First-principles data

When wurtzite gallium nitride [#186] is calculated with r²SCAN0, the volume is 11.2 Å³ per atom. In the lab, GaN (P63mc) shows a volume of 11.52 Å³/atom (diffraction).
We ran HSE06 on rock-salt lithium bromide [#225] and found that its theoretical lowest direct bandgap is 6.21 eV. When it is measured, the band gap is 7.6 eV (rock salt, mostly low-temperature values).